Calculated properties

Compound; Symmetry; Case; Method; Result; experiment
Hf2GaC; R-3m; -; r2SCAN+SOC; "N(E) within ~0.2 eV of E_F 0.254 states/eV per atom; ⟨v_F⟩ 6.607 10⁵ m/s; relative energy vs. the P63/mmc polymorph 20.19 meV/atom"; -
Ba2CaTe3; P-3m1; -; SCAN+rVV10; hole effective mass (harmonic mean over directions) 0.412 m₀; -
In5N4P; R3m; at p = 5 GPa; PBEsol; volume per atom 16.5 Å³/atom; -
AuNi; Pm-3m; -; HSE06; volume per atom 13.9 Å³/atom; -
RbNaPtH2; R3m; -; PBEsol; "minimum optical phonon frequency ω_min at the Γ point (imaginary modes negative) 44.79 1/cm; mean electronic dielectric constant ε_∞ 3.928; direction-averaged n(0) 1.982; birefringence (n_e − n_o) -0.283"; -
Mg3BN3; P6_3/mmc; -2% (0001) biaxial strain; HSE06; "lattice parameter a 3.460 Å; c-axis length 16.18 Å; density ρ 2.490 g/cm3; average nearest-neighbor distance 1.729 Å; d_min(B–first shell) 1.335 Å; longest B–neighbour distance in the first coordination sphere 1.335 Å"; "Mg3BN3 (hexagonal, Mg3BN3(I), low-pressure phase, P63/mmc): density = 2.4 g/cm³ (calculated from lattice parameters); unstrained Mg3BN3 (P63/mmc): a = 3.545, c = 16.035 Å (diffraction)"
NaIBr6; R-3; -; PBEsol; "stiffness matrix element C33 22.37 GPa; stiffness matrix element C44 4.46 GPa; Hill-averaged Poisson ratio 0.321; longitudinal wave velocity of the polycrystalline aggregate 2.183 km s⁻¹; transverse elastic wave velocity in the polycrystal 1.121 km s⁻¹; Debye characteristic temperature from elastic data 117.7 K"; -
YSc5Se3S3; Cm; -; PET-OMat-S (machine-learned potential); "Voigt–Reuss–Hill shear modulus 51.73 GPa; VRH Young's modulus 129.5 GPa; ω_max(Γ) of the simulation cell 342.6 1/cm; ΔH_mix relative to Sc2SeS (R3m) and Y2SeS (R3m) 16.97 meV/atom; Hill-averaged Poisson ratio 0.252; longitudinal wave velocity of the polycrystalline aggregate 5.880 km s⁻¹"; -